C10H12O8 in #2 by r2SCAN50 => calculated bandgap energy 7.79 eV
strontium titanium bismuth oxide Sr2TiBiO6 in #148 by OFR2 (remark: doubtful: it includes the strain energy of another functional's geometry) => formation energy from the elements -2.53 eV atom⁻¹
antiperovskite InSc3N in #221, +2.4% isotropic strain within the (111) plane by r2SCAN-L => DOS near E_F (about ±0.2 eV) 0.532 states/eV per atom, E_strained − E_unstrained 14.57 meV/atom, average in-plane stress (tensile positive) 5.663 GPa
Co-In compound Co3In2 in #164 by PET-OMat-S (machine-learned potential) => Hill shear modulus 23.86 GPa, Young's modulus (Voigt–Reuss–Hill average) 66.41 GPa, elastic constant C11 146.0 GPa, elastic constant C12 116.0 GPa, elastic constant C13 72.08 GPa, elastic constant C33 126.0 GPa
Ca3HfMn2O9 in P-3m1 by PBEsol+SOC => calculated bandgap energy 1.75 eV
Al2B5N4Sb3 in R3m by PET-MAD-S 1.6 (machine-learned potential) (remark: doubtful: it includes the strain energy of another functional's geometry) => formation energy from the elements 0.16 eV atom⁻¹
Pt-Ni compound Pt7Ni4 in #2, -1% isotropic strain within the (010) plane by MEAM (force field) => E_strained − E_unstrained 2.541 meV/atom, average in-plane stress (tensile positive) -3.013 GPa
lead bismuth oxide Pb7Bi3O2 in #139 by r²SCAN => formation energy from the elements -0.30 eV atom⁻¹
C4Br6 in #12 by HSE06+D3(BJ) => formation energy from the elements 0.28 eV atom⁻¹
Cr3NbHf2N6 in P3m1, at 7.5 GPa by GGA-PBEsol => atomic volume 9.6 Å³ per atom
TaCoSi in Pnma by GAM => DOS near E_F (about ±0.4 eV) 0.480 states/eV per atom
strontium platinum silver antimonide Sr2Pt4AgSb3 in #115 by HSE (remark: doubtful) => DOS near E_F (about ±0.2 eV) 0.330 states/eV per atom
Ni-Cu compound NiCu in #221, keeping the IrCu lattice by optB86b-vdW => calculated bandgap energy 0.00 eV
calcium tantalum platinum silicide Ca2TaPt4Si3 in #115 by MS-B86bl => formation energy from the elements -0.83 eV atom⁻¹
C20H12N4S4 in C2/c by rVV10 (remark: doubtful: the cell isn't fully relaxed; without LO-TO splitting) => top zone-centre optical mode 3165 1/cm
CsY2TlTe4 in P-6m2 by HSE => atomic volume 37.1 Å³ per atom
tantalum gallium silicide Ta2GaSi in #194 by rSCAN (remark: doubtful: it includes the strain energy of another functional's geometry) => formation energy from the elements -0.08 eV atom⁻¹
C6H16Ga2Cl4N2 in P-1 by sX-LDA => calculated bandgap energy 5.69 eV
GaTlSeTe in #160 by LDA (remark: doubtful: the gap is so narrow that the bands may be crossed or inverted) => calculated min. direct gap 0.225 eV
Hf-Fe-Ir compound Hf3FeIr2 in #123, +2.4% isotropic strain within the (001) plane by r2SCAN+rVV10 (remark: doubtful) => total magnetic moment per atom 0.16 Bohr magnetons per atom
Sc2Hg3Sb4 in P-43m, +3.6% uniaxial strain along [110] by GGA-PBEsol => atomic volume 31.2 Å³ per atom
Nb3Si5C8 in #156 by HSE => DOS near E_F (about ±0.4 eV) 0.265 states/eV per atom
manganese cobalt boride Mn5Co3B8 in #8 by GGA-PBEsol (remark: doubtful: the average over energy may be far from the value at the Fermi level itself, and can even change the other way) => DOS near E_F (about ±0.4 eV) 0.688 states/eV per atom
Sc5SbBi4 in #87 by MACE-MPA-0 (machine-learned potential) => formation energy from the elements -0.72 eV atom⁻¹
chalcopyrite AlAgSe2 by HSE => electron effective mass m* 0.16 m₀
BaYLiTe3 in P21/m, on the lattice of BaYLiSe3 by LAK => directionally averaged hole effective mass (harmonic mean) 0.491 m₀
C24H18N6 in #2, 1.5 GPa by rVV10 (remark: doubtful: the cell isn't fully relaxed) => atomic volume 8.9 Å³ per atom; vs experiment: C24H18N6 (P-1) at ambient pressure: volume 10.20 Å³/atom (298 K, diffraction)
RbCsBr2F4 in #166 by GGA-PBEsol => atomic volume 22.0 Å³ per atom
hcp Pd by AM05 (remark: doubtful: it includes the strain energy of another functional's geometry) => ΔE vs. BCC -22.65 meV/atom
ScLaSe3 in P21/m by HSE => lowest zone-centre optic mode frequency (negative when imaginary) 33.31 1/cm
FePSe in #14 by GGA-PBEsol => atomic volume 14.1 Å³ per atom
Ti-Cu-Al compound Ti2CuAl2 in #107, +2% isotropic strain within the (001) plane by PET-MAD-S 1.6 (machine-learned potential) => atomic volume 15.2 Å³ per atom